Computed values

According to r2SCAN meta-GGA, Mo₂O₆TiV (R3) has a formation energy of -2.27 eV/atom.

At the PET-MAD-S 1.6 (machine-learned potential) level, FMg₆NSiSn (F4̄3m) (remark: without LO-TO splitting) shows a highest-frequency Γ mode without LO–TO splitting of 548 cm^-1.

According to vdW-DF, Co₄InNi (P6̄m2) has a net magnetization of 1.17 Bohr magnetons per atom.

At the r²SCAN+D3(BJ) level, TaSe₂ (tantalum diselenide) (Fmm2) shows a cell volume per atom of 22.4 Å^3/atom. As measured, TaSe2 (P63/mmc) has a volume of 21.67 Å³/atom (diffraction).

At the r2SCAN meta-GGA level, W4Ag (I4/m) shows a theoretical density of 17.32 g cm⁻³, an average nearest-neighbour interatomic distance of 2.729 angstrom, a lattice parameter a of 7.114 angstrom, a c of 3.196 angstrom and a mean bond length between the W site and its 14 nearest neighbours of 2.941 angstrom.

According to DFT (PBEsol), As₄ReRh₃ (Pm) (-2% biaxial strain in the (001) plane) has a density of states within about 0.2 eV of the Fermi energy of 0.496 states/eV per atom, an E(ε) − E(0) of 10.45 meV per atom and an average in-plane stress (σxx + σyy)/2 (tensile > 0) of -5.593 GPa.

At the GLLB-SC level, ordered Mg₀.₅Cd₀.₂₅Zn₀.₂₅Te (Cm) (-1.5% uniaxial strain along [001], other dimensions held) shows a calculated E_gap of 2.49 eV.

At the SevenNet-l3i5 (machine-learned potential) level, Nb3AlN2 (P63/mmc) shows a K0 of 175 GPa.

At the DFT-LDA level, AlMoN₂ (Pmma) shows a density of states within about 0.2 eV of the Fermi energy of 0.383 states/eV per atom.

At the r2SCAN meta-GGA level, AsF₄Na (Pmn2₁) (remark: doubtful) shows a direction-averaged hole mass mh (harmonic mean) of 3.317 m_0.

According to DFT (PBEsol), InLaAu2Zn2 (C2/m) (remark: doubtful: it relaxed to a cell whose proportions differ from the given one's by over 8%) has a cell volume per atom of 20.3 Å^3/atom.

According to PBEsol+SOC, Li₂MgSe₄Sn (I4̄) has a direction-averaged hole mass mh (harmonic mean) of 0.474 m_0.

At the r2SCAN meta-GGA level, In₃Na (Pm3̄m) shows a polycrystalline Poisson's ratio ν (Hill average) of 0.285, a vL (polycrystal) of 3.089 km/s, a transverse elastic wave velocity in the polycrystal of 1.694 km/s and a Debye temperature from elastic constants of 192.1 K.

According to rev-vdW-DF2, ordered Ga₀.₇₅Al₀.₂₅Se₀.₇₅S₀.₂₅ (P3m1) (+0.75% biaxial strain in the (0001) plane) has a cell volume per atom of 24.4 Å^3/atom.

According to PET-OMat-S (machine-learned potential), AsMgNi₅ (P4/mmm) has a cell volume per atom of 12.6 Å^3/atom.

According to r2SCAN meta-GGA, Ag₃NbZn₂ (P4/mmm) has a calculated E_gap of 0.00 eV.

At the r2SCAN meta-GGA level, NiPd₂Sc (P4/mmm) (spins ferromagnetic) shows a density of states within about 0.4 eV of the Fermi energy of 0.673 states/eV per atom, a near-EF spin polarization of -43.70 % and a maximum local spin moment of 0.412 μ_B.

According to rev-vdW-DF2, HfS₄Se₂Sn₃Te₂ (Cm) has a density of states within about 0.4 eV of the Fermi energy of 0.285 states/eV per atom.

At the PET-MAD-S 1.6 (machine-learned potential) level, ordered CdAl₁.₅Ga₀.₅Se₄ (C2) (remark: without LO-TO splitting) shows a highest-frequency Γ mode without LO–TO splitting of 386 cm^-1.

At the r2SCAN meta-GGA level, MnAu5 (Pmmn) shows a density of states within about 0.4 eV of the Fermi energy of 0.305 states/eV per atom, a near-EF spin polarization of -21.13 % and a maximum local spin moment of 4.230 μ_B.

At the SevenNet-l3i5 (machine-learned potential) level, Ga₂O₅Zr (Cmcm) shows a formation energy of -2.33 eV/atom.

According to r2SCAN meta-GGA, Ge₂PtTi₆ (P6̄2m) (on the lattice of Ti6Ge2Si) has a density of states within about 0.2 eV of the Fermi energy of 1.188 states/eV per atom, a modulus of rigidity (Hill average) of 60.06 GPa, an E_VRH of 160.2 GPa, a single-crystal elastic constant C11 of 259.1 GPa, a single-crystal elastic constant C12 of 129.3 GPa and a single-crystal elastic constant C13 of 139.2 GPa.

At the OFR2 level, AgInSe₂ (silver indium selenide) (Pm) (Pm order with 67% unlike pairs) (remark: doubtful: it includes the strain energy of another functional's geometry) shows an energy per atom referenced to the R3m atomic arrangement of -61.78 meV per atom.

At the DFT-LDA level, SiC (silicon carbide) (P3m1) (+1% uniaxial strain along [1-100]) shows a conduction-band effective mass of 0.35 m_0. In the lab, unstrained SiC (phase not stated) shows an electron mass of 0.6 m_e (mean value).